compound, space group, method, remark, volume per atom [Å³/atom], expt.
cubic ordered HgTe0.75Se0.25, "P-43m, No. 215", Stillinger-Weber (force field), -, 32.3, -
tetragonal ordered Mn2RuSi0.5Ge0.5, "P-4m2, No. 115", DFT (PBEsol), doubtful, 12.0, -
InGaZnO4, R3m, DFT (PBE), -, 12.2, -
tetragonal BiNbO8Si2, "I-4m2, No. 119", DFT (PBE), -, 11.9, -
cubic ordered In0.75Ga0.25N, "P-43m, No. 215", GFN1-xTB (tight binding), -, 16.1, -
monoclinic MgV2O6 (magnesium metavanadate), "C2/m, No. 12", PET-MAD-S 1.6 (machine-learned potential), -, 13.3, -
AuCu3-type LaPb3, -, MACE-MPA-0 (machine-learned potential), -, 30.5, volume 30.16 Å³/atom (diffraction)
dhcp potassium, -, DFT (PBEsol), -, 61.2, "K (Im-3m): volume 71.77 Å³/atom (66 K, diffraction)"
trigonal ordered InAs0.5P0.5, "P3m1, No. 156", SevenNet-0 (machine-learned potential), -, 27.8, -
In2SeS, P63mc, PET-OMat-S+D3(BJ) (machine-learned potential), -, 27.9, -
LiBiCl4, C2/m, SevenNet-l3i5+D3(BJ) (machine-learned potential), -, 25.5, -
rhombohedral Hf2Se6Ti, "R-3, No. 148", PBE+D3(BJ), -, 23.0, -
orthorhombic Co3Fe2Ni, "Pmm2, No. 25", PET-OMat-S (machine-learned potential), -, 11.1, -
trigonal ordered Sn0.25Si0.25Ge0.5, "P31m, No. 157", DFT (PBEsol), -, 24.9, -
4H-tin diselenide, -, PBE+D3(BJ), -, 25.4, SnSe2 (P-3m1): volume 25.73 Å³/atom (diffraction)
monoclinic Ge3S2Sb2SeTe3, "Cm, No. 8", PET-MAD-S 1.6 (machine-learned potential), -, 28.9, -
CsAgF3, I4/mcm, DFT (PBEsol), -, 17.3, volume 17.94 Å³/atom (diffraction)
trigonal Cr3NiSb4, "P-3m1, No. 164", MACE-MPA-0 (machine-learned potential), -, 20.2, -
orthorhombic YAlO3 (yttrium orthoaluminate), "Imma, No. 74", DFT (PBEsol), -, 10.1, YAlO3 (P63/mmc): volume 12.34 Å³/atom (diffraction)
cubic AlMgSc2, "Fm-3m, No. 225", DFT (PBEsol), -, 20.2, -
anatase-type zirconium dioxide, -, DFT (PBE), -, 14.6, ZrO2 (P21/c): volume 11.70 Å³/atom (diffraction)
tetragonal C2Hf5N3, "I4/mmm, No. 139", PET-MAD-S 1.6 (machine-learned potential), -, 12.0, -
monoclinic ordered PbSe0.5Te0.5, "C2/m, No. 12", MACE-MPA-0 (machine-learned potential), -, 32.8, -
rhombohedral ordered Mg0.4Zn0.6Te, "R3m, No. 160", PET-OMat-S (machine-learned potential), -, 31.5, -
iridarsenite (iridium diarsenide), "P21/c, No. 14", r2SCAN meta-GGA, -, 17.7, volume 17.34 Å³/atom (diffraction)
Pt2Mo-type Ni2V, -, MEAM (force field), doubtful: it relaxed to a cell whose proportions differ from the given one's by over 8%, 12.1, volume 11.57 Å³/atom (diffraction)
CsCrF4, P-62m, PET-OMat-S (machine-learned potential), -, 18.5, "volume 17.28 Å³/atom (293 K, diffraction)"
monoclinic ordered Hf0.25Ti0.75Si0.75Ge0.25, "Pm, No. 6", PET-OMAD-S (machine-learned potential), -, 15.4, -
KBa3, Fm-3m, DFT-LDA, -, 56.6, -
tetragonal AgCsI6RbSb, "P4mm, No. 99", DFT (PBEsol), -, 41.8, -
rhombohedral ordered ScAl1.5In1.5O6, "R3, No. 146", DFT (PBEsol), -, 10.7, -
ZrTi2NbB8, Cmmm, DFT (PBEsol), -, 9.0, -